## 2H-tin disulfide, free-standing 2D crystal, 1 layer
PBEsol+D3 results
theoretical smallest direct gap: 1.763 eV
experimental value: bulk SnS2 (P-3m1): smallest direct gap 2.88 eV (optical measurement)